formula, space group, system, functional, remark, result, experiment
rock salt AlN, -, -, DFT (PBE), -, bulk modulus 250 GPa, bulk modulus 221 GPa (rocksalt)
Sr2ZrTiO6, I4/m, -, DFT (PBE), doubtful: it includes the strain energy of another functional's geometry, energy of mixing from SrTiO3 and SrZrO3 in the I4/mcm structure 7.956 meV/atom, -
BiSb3Te6, "Cm, monoclinic", "V_Sb^{0} (site 1 of 3), periodic cell with 30 atoms", HSEsol, -, theoretical widest gap near the Fermi level 0.427 eV; theoretical gap between filled and empty levels 0.000 eV, "undoped BiSb3Te6 (alloy, R-3m): band gap 0.17 eV (FTIR absorption edge)"
FeSi-type OsSi, -, "(001) surface plane, 7.2 Å thick film", DFT (PBE), -, surface energy 2.52 J/m2, -
LiYAlSi2, "Imm2, orthorhombic", "(100) surface plane, 6.0 Å thick film", DFT (PBE), -, work function 3.83 eV, -
GeSb2Se2Te2, -, "V_Sb^{0} (next to 6 Te) in a sheet, 28-atom simulation cell, with respect to the elemental phases", PET-OMAD-S (machine-learned potential), -, formation energy 0.60 eV, -
Co4NiSi10, C2/m, "neutral Si vacancy (site 3 of 5), 45-atom cell", vdW-DF-cx, -, density of states within about 0.4 eV of the Fermi level 0.328 states/eV per atom, -
ordered Hf0.5Ti0.5O2, "I-4m2, tetragonal", "(100) surface plane, 5.9 Å thick film", PBE+U, -, electron affinity 3.46 eV, -